DFT-r2SCAN gives tetragonal Ag1 S2 Y1 (P4̄2₁m) an electron effective mass m* of 0.48 mₑ.
vdW-DF3-opt2 predicts that ScInW2N6 (Pm) has a cell volume per atom of 14.1 Å³/atom.
DFT-HSE06 predicts that tetragonal Al3 As5 In2 (I4̄m2) (at 1 GPa) has a calculated energy gap of 1.78 eV.
MS0 gives monoclinic C1 O1 Sn4 (P2/m) a formation enthalpy of 0.21 eV/atom.
DFT-PBEsol gives rhombohedral C1 Ge1 Si8 (R3m) a formation enthalpy of 0.20 eV/atom.
In experiments on unstrained YOF (R-3m), the band gap is 7.2 eV (powder). CAM-B3LYP predicts that tetragonal yttrium oxyfluoride (+4.5% shear strain between [110] and [001]) has a calculated minimum direct energy gap of 9.923 eV.
DFT-PBEsol predicts that chalcopyrite magnesium silicon arsenide (I4̄2d) (+3.6% shear strain between [001] and [100]) (remark: doubtful) has a low-frequency dielectric constant of 12.6.
DFT-PBEsol predicts that trigonal C6 Si3 Ta2 Ti1 (P3m1) (+1.2% shear strain between [0001] and [11-20]) has a density of electronic states g(E) within roughly 0.4 eV on either side of the Fermi level of 0.310 states/eV per atom, an elastic strain energy of 0.244 meV/atom and a shear stress σ_s of 0.559 GPa.
DFT-PBEsol predicts that trigonal Ga2 Sr1 Tb1 Zn2 (P3̄m1) has a frequency of the lowest Γ-point optical mode (negative values denote imaginary frequencies) of 79.13 1/cm.
DFT-r2SCAN predicts that trigonal Bi2 Hf3 P2 Ta1 (P3m1) has a mass per unit volume of 11.96 g/cm3, an average nearest-neighbor distance ⟨d_NN⟩ of 2.644 Å, a lattice parameter a of 3.815 Å, a c lattice constant of 13.17 Å and an average distance from the Ta site to its 3 nearest neighbors of 2.485 Å.
DFT-r2SCAN predicts that MgMo2O4 (Fd-3m) (at 9 GPa) has a calculated energy gap of 0.00 eV.
DFT (LDA) predicts that rhombohedral Mg1 S2 Se2 Zn3 (R3m) has a formation enthalpy of -0.90 eV/atom.
MACE-MPA-0 (machine-learned potential) gives YZn2Ga2 (I4/mmm) an elastic stiffness c44 of 50.73 GPa, a ν_VRH of 0.283, a longitudinal acoustic velocity (polycrystalline average) of 4.649 km s⁻¹, a polycrystalline shear wave velocity of 2.558 km s⁻¹ and a Debye characteristic temperature from elastic data of 321.1 K.
PET-MAD-S 1.6 (machine-learned potential) gives hexagonal Si1 Ti2 (P6̄2m) a cell volume per atom of 15.8 Å³/atom.
DFT-PBEsol gives monoclinic As1 Ga1 In4 N4 (Cm) a density of electronic states g(E) within roughly 0.4 eV on either side of the Fermi level of 0.098 states/eV per atom, a maximum zone-centre vibrational frequency of the computational cell of 589.0 1/cm and a GaIn₄N₅–GaIn₄As₅ mixing energy (Imm2 endmembers as reference) of 95.68 meV/atom.
DFT-HSE06 gives CaAg2In (Fm-3m) (at 6 GPa) a calculated energy gap of 0.00 eV.
rVV10 gives rhombohedral Br2 Lu2 Pb1 (R3̄m) a cell volume per atom of 30.5 Å³/atom.
DFT-r2SCAN predicts that LaYS2 (P4/mmm) has a bulk resistivity at room temperature of 25.9 uOhm cm.
Experimentally, HfO2 (P21/c) has a volume of 11.53 Å³/atom (diffraction). DFT-r2SCAN predicts that monoclinic hafnium oxide (P2₁/c) has a cell volume per atom of 11.5 Å³/atom.
DFT-r2SCAN predicts that orthorhombic C3 Ta2 Zr1 (Immm) (remark: without LO-TO splitting) has a highest-frequency Γ mode without LO–TO splitting of 635 1/cm.
DFT-PBEsol gives orthorhombic Nb1 Pt1 Rh1 Zn1 (F222) (remark: doubtful: it relaxed to a cell whose proportions differ from the given one's by over 8%) a cell volume per atom of 14.6 Å³/atom.
DFT-r2SCAN predicts that rhombohedral Ga1 In3 P1 Sb3 (R3m) (at 1 GPa) has a ΔV/V of -1.901 %.
RPA@r2SCAN predicts that trigonal Br1 Cl1 Nb1 (P3m1) (remark: doubtful: the cells may be in different spin or electronic states, so their differences needn't come from the stated change) has a formation enthalpy of -1.02 eV/atom.
DFT-r2SCAN gives orthorhombic Mo1 Rh2 (Cmcm) a total EPC strength λ of 0.505 and an electron mean free path at room temperature of 4.579 nm.
DFT-PBEsol predicts that rhombohedral Cu1 Gd1 O2 (R3̄m) has a net magnetic moment μ of 1.75 Bohr magnetons per atom.
DFT-PBEsol predicts that cubic Li1 Na7 O4 (P4̄3m) has a mean clamped-ion dielectric constant of 3.191, a static refractive index n(0) averaged over directions of 1.786 and a birefringence (n_e − n_o) of 0.000.
DFT-r2SCAN predicts that tetragonal Al3 Ru2 (I4/mmm) has a product of resistivity and electron mean free path along the c direction of 31.21 10⁻¹⁶ Ω m².
r2SCAN+D4 gives trigonal As2 Ga3 In1 P2 (P3m1) (at 2 GPa) a cell volume per atom of 22.0 Å³/atom.
GW (G₀W₀@PBEsol) gives ZrPdSn (F-43m) (-1% biaxial strain in the (111) plane) a calculated energy gap of 0.66 eV.
DFT-PBEsol gives orthorhombic Al2 Ca1 Te4 (Cccm) a bulk modulus B of 30 GPa.
DFT-r2SCAN gives SrZn2Cl5F (Cm) (remark: doubtful: the cell and its end members may not have kept one structure) a SrZn₂F₆–SrZn₂Cl₆ mixing energy (C2/m endmembers as reference) of 32.24 meV/atom.
HISS predicts that monoclinic Ag1 Mn1 O2 (C2/m) (-1% biaxial strain in the (100) plane) (remark: not the ground state) has a cell volume per atom of 12.5 Å³/atom.